{"formula": "CaMn2O5", "sg": "No. 59", "case": "uniaxially strained by +1% along [001]", "xc": "SevenNet-0 (machine-learned potential)", "total energy per atom referenced to zero strain [meV atom⁻¹]": 0.366, "σ_uniaxial (tensile > 0) [GPa]": 1.047}
{"formula": "ordered LaP0.25Sb0.25As0.5", "sg": "No. 65", "case": "-2.25% equibiaxial strain in (001)", "xc": "hybrid DFT (HSE06)", "DOS near E_F (about ±0.2 eV) [states/eV per atom]": 0.047}
{"formula": "Cu2Ag6In", "sg": "Immm", "xc": "SOGGA11", "volume per atom [Å3/atom]": 17.7}
{"formula": "CuAl3P2Te2", "sg": "P-4m2", "xc": "PBEsol+U+SOC", "lowest optical phonon frequency at Γ (imaginary shown as negative) [cm⁻¹]": 50.38}
{"formula": "LaErCu2Si2", "sg": "No. 164", "xc": "DFT-PBEsol", "cell parameter a [Å]": 4.152, "c [Å]": 7.693, "ρ [g/cm³]": 7.077, "mean nearest-neighbour distance [Å]": 2.616}
{"formula": "AgGaS2", "sg": "No. 156", "case": "under uniaxial strain of +3% in the [11-20] direction, other dimensions fixed", "xc": "DFT (LDA)", "remark": "doubtful", "hole eff. mass (directional harmonic avg.) [m_0]": 0.543}
{"formula": "β1-Cu3Al", "sg": "No. 225", "case": "uniaxially strained by +1% along [111]", "xc": "MS1", "DOS near E_F (about ±0.2 eV) [states/eV per atom]": 0.260, "Fermi velocity averaged over the Fermi surface [10⁵ m/s]": 12.01, "total energy per atom referenced to zero strain [meV atom⁻¹]": 0.550, "σ_uniaxial (tensile > 0) [GPa]": 2.911}
{"formula": "TaRu2RhAl2", "sg": "No. 99", "xc": "DFT (r2SCAN)", "formation energy from the elements [eV/atom]": -0.78}
{"formula": "Hg2PoTe", "sg": "No. 123", "case": "uniaxially strained by +2% along [110]", "xc": "r2SCAN+SOC", "DOS near E_F (about ±0.2 eV) [states/eV per atom]": 0.565, "Fermi velocity averaged over the Fermi surface [10⁵ m/s]": 6.773, "total energy per atom referenced to zero strain [meV atom⁻¹]": 2.242, "σ_uniaxial (tensile > 0) [GPa]": 1.112}
{"formula": "Co2BiSbO6", "sg": "No. 148", "xc": "DFT-PBEsol", "DOS near E_F (about ±0.2 eV) [states/eV per atom]": 0.762, "spin polarization around the Fermi energy [%]": -99.98, "largest local spin magnetic moment μ_spin [Bohr magnetons]": 2.519}
{"formula": "In3PtAu2", "sg": "P4/mmm", "xc": "DFT-PBEsol", "ρ [g/cm³]": 13.65, "mean nearest-neighbour distance [Å]": 2.913, "cell parameter a [Å]": 3.535, "c [Å]": 9.087, "In-site bond length averaged over the 14 nearest neighbours [Å]": 3.113}
{"formula": "EuCo4P3", "sg": "P4/mmm", "xc": "DFT-PBEsol", "cell parameter a [Å]": 3.643, "c [Å]": 7.962, "ρ [g/cm³]": 7.553, "mean nearest-neighbour distance [Å]": 2.277}
{"formula": "CO2", "sg": "No. 225", "xc": "DFT (LDA)", "DOS near E_F (about ±0.2 eV) [states/eV per atom]": 0.556, "Fermi velocity averaged over the Fermi surface [10⁵ m/s]": 4.148, "relative total energy (P42/mnm phase taken as zero) [meV atom⁻¹]": 3364}
{"formula": "SrAu2BiF8", "sg": "No. 2", "xc": "SevenNet-l3i5 (machine-learned potential)", "lowest optical phonon frequency at Γ (imaginary shown as negative) [cm⁻¹]": 27.11}
{"formula": "Rb2LaBiS4", "sg": "P2/m", "xc": "hybrid DFT (HSE06)", "calculated minimum direct band gap [eV]": 2.901}
{"formula": "Mn4N", "sg": "No. 221", "xc": "DFT (r2SCAN)", "remark": "doubtful", "G_H [GPa]": 53.14, "Hill-averaged Young's modulus [GPa]": 138.2, "single-crystal elastic constant C11 [GPa]": 168.2, "single-crystal elastic constant C12 [GPa]": 89.32, "single-crystal elastic constant C44 [GPa]": 64.87, "ν_H": 0.301}
{"formula": "Ti2WGe2", "sg": "P4/mbm", "xc": "DFT (r2SCAN)", "cell parameter a [Å]": 6.636, "c [Å]": 3.515, "ρ [g/cm³]": 9.116, "mean nearest-neighbour distance [Å]": 2.533}
{"formula": "ordered BaMg0.5Zn0.5As2", "sg": "No. 119", "xc": "mBEEF", "formation energy from the elements [eV/atom]": -0.88}
{"formula": "sigma-Ni2P2O7", "sg": "P21/c", "xc": "DFT (r2SCAN)", "remark": "not the ground state", "hole eff. mass (directional harmonic avg.) [m_0]": 1.615, "largest local spin magnetic moment μ_spin [Bohr magnetons]": 1.729}
{"formula": "CsRbNaYCl6", "sg": "No. 216", "case": "-0.8% equibiaxial strain in (001)", "xc": "hybrid DFT (HSE06)", "calculated minimum direct band gap [eV]": 6.546}
{"formula": "PbGe6S2Se5", "sg": "C2/m", "xc": "DFT (r2SCAN)", "DOS near E_F (about ±0.4 eV) [states/eV per atom]": 0.032}
{"formula": "Sc3Au2Ga4", "sg": "No. 12", "xc": "DFT-PBEsol", "formation energy from the elements [eV/atom]": -0.73}
{"formula": "LiAsO2", "sg": "No. 11", "xc": "rev-vdW-DF2", "formation energy from the elements [eV/atom]": -1.63}
{"formula": "Ni2CoCuSn4", "sg": "No. 164", "xc": "DFT-PBEsol", "remark": "without LO-TO splitting", "highest Γ-point phonon frequency [cm⁻¹]": 257}
{"formula": "ordered In0.75Ga0.25Te0.25Se0.5S0.25", "sg": "No. 10", "case": "applied [100]–[010] shear of +1.5%", "xc": "rev-vdW-DF2", "calculated minimum direct band gap [eV]": 0.173}
{"formula": "MgBeZn4S6", "sg": "No. 8", "case": "uniaxially strained by -1% along [100]", "xc": "GW (G0W0@HSE06)", "calculated minimum direct band gap [eV]": 4.489}
{"formula": "NiSi", "sg": "No. 59", "xc": "PET-OMat-S (machine-learned potential)", "volume per atom [Å3/atom]": 11.6, "observed": "NiSi (Pnma): volume 12.10 Å³/atom (diffraction)"}
{"formula": "B2 MnPd", "xc": "DFT (LDA)", "remark": "not the ground state", "volume per atom [Å3/atom]": 13.9, "observed": "volume 15.63 Å³/atom (diffraction)"}
{"formula": "B2Al5As4Bi3", "sg": "No. 160", "case": "pressurized to 4 GPa", "xc": "DFT (r2SCAN)", "volume strain ε_V [%]": -5.324}
{"formula": "NbZrSe2Te2", "sg": "No. 12", "xc": "rVV10", "DOS near E_F (about ±0.2 eV) [states/eV per atom]": 0.534}
{"formula": "Sm2NiZnO6", "sg": "No. 12", "xc": "PBEsol+SOC", "DOS near E_F (about ±0.2 eV) [states/eV per atom]": 1.335, "largest local spin magnetic moment μ_spin [Bohr magnetons]": 4.960, "maximum absolute m_orb over all atomic sites [Bohr magnetons]": 1.909}
{"formula": "TiCo6Al5", "sg": "No. 65", "xc": "DFT-PBEsol", "volume per atom [Å3/atom]": 11.5}